r²SCAN+rVV10 run on KIn₂ (space group Imma) finished: volume = 31.1 Å³/atom
DFT-r2SCAN run on La₈Ni₂₆Br₃ (space group P2/m) finished: density = 7.36 g/cm³, energy above competing phases = 60 meV/atom, cohesive energy = 4.65 eV/atom, states at Fermi level = 0.62 per eV per atom
DFT-r2SCAN run on ordered NiGa₀.₂₅Al₀.₇₅ (space group Im-3m) finished: formation energy = -0.59 eV/atom
DFT-r2SCAN run on Ca₃CdSe₃S (space group Pm-3m) finished: magnetic moment = 0.00 μB/atom
DFT-r2SCAN run on tripotassium vanadate (K₃VO₄) (space group Pnma) finished: calculated band gap = 4.42 eV
DFT-r2SCAN run on HfTa₂B₂C₂ (space group P-6m2) finished: density = 13.15 g/cm³, energy above competing phases = 24 meV/atom, cohesive energy = 7.96 eV/atom, states at Fermi level = 0.14 per eV per atom
r²SCAN+rVV10 run on ordered ZnSn₀.₅Ge₀.₅N₂ (space group Pc) finished: volume = 12.3 Å³/atom
the study of doping limits (r²SCAN, against HSE06's band edges) run on SrAgCuGeS₄ (space group I-4) finished: n-type doping limit below the conduction-band bottom = 1.33 eV
DFT-r2SCAN run on barium bismuth oxide (BaBiO₃) (space group P-3) finished: volume = 19.6 Å³/atom [experimental value: BaBiO3 (C2/m): volume 16.42 Å³/atom (diffraction)]
r²SCAN+U run on Sr₉Fe₅WO₂₁ (space group Cm), neutral O vacancy (V_O) finished: change of the net moment by a vacancy = 2 μB
DFT-r2SCAN run on AgHgVO₄ (space group Fdd2) finished: volume = 14.5 Å³/atom [experimental value: AgHgVO4 (C2): volume 14.04 Å³/atom (293 K, diffraction)]
DFT-r2SCAN run on IrAu₁₅Al₃₂ (space group Im-3m) finished: magnetic moment = 0.00 μB/atom